Simulation summary

LaAuSe₂ (space group C2/m, #12), (001) plane strained biaxially by -3%; SevenNet-0 (machine-learned potential); volume 29.8 Å³/atom
SrMg₂Ti₂O₇ (space group Imm2, #44), uniaxially strained by -3% along [100]; DFT-PBEsol; volume 11.0 Å³/atom
Mg2SiO4 (space group I-42d); r²SCAN+D3(BJ)-ATM; volume 10.9 Å³/atom; vs measured: Mg2SiO4 (Pnma): volume 10.36 Å³/atom (295 K, diffraction)
In3Ga4P6As (space group R3m), +1.5% biaxial strain in the (0001) plane; MACE-MPA-0+D3(BJ) (machine-learned potential); volume 23.5 Å³/atom
AgAlSeTe (space group I2₁2₁2₁, #24); DFT-PBEsol; volume 26.9 Å³/atom
Nb (space group Fddd, #70), pressure: 3 GPa; GFN1-xTB (tight binding); volume 18.8 Å³/atom; vs measured: Nb (Im-3m) at ambient pressure: volume 17.98 Å³/atom (diffraction)
La₂ZnO₂ (space group I4/mmm, #139); DFT (LDA); volume 20.6 Å³/atom
Sc2YGaN4 (space group C2/m); DFT-PBEsol; volume 11.6 Å³/atom
Al₂CO (space group R3̄m, #166), (101̄0) plane strained biaxially by +2.25%; PET-OMat-S (machine-learned potential); volume 10.5 Å³/atom
AlN, uniaxially strained by -1% along [0001]; DFT-PBEsol; volume 10.4 Å³/atom; vs measured: unstrained AlN (P63mc): volume 10.43 Å³/atom (diffraction)
Ga₂AsPSe₆Te₂ (space group P1, #1); PET-MAD-S 1.6 (machine-learned potential) (remark: doubtful: it relaxed to a cell whose proportions differ from the given one's by over 8%); volume 28.9 Å³/atom
SiGe (space group P3m1, #156); DFT-PBEsol; volume 21.4 Å³/atom